First-principles data

formula  symmetry  measured  theory  net magnetization [μB/atom]
Mn-Co compound MnCo₃  P4/mmm  Co0.75Mn0.25 (alloy, Fm-3m): saturation moment per atom = 0.5 μB (magnetisation)  DFT (PBEsol)  2.03